Simulation summary

Calculations on MgAu8 (C2/m) with r2SCAN yield a volume per atom of 17 Å3/atom. Calculations on PbHfF₈ (Amm2) with r2SCAN+rVV10 yield a volume per atom of 11 Å3/atom. With PBE, we obtain for Lu₂In (P6₃/mmc) a volume per atom of 26 Å3/atom. With r2SCAN, we obtain for Mg2Hg (Pnma) a volume per atom of 21 Å3/atom. In experiments on it, the volume is 21.05 Å³/atom (diffraction).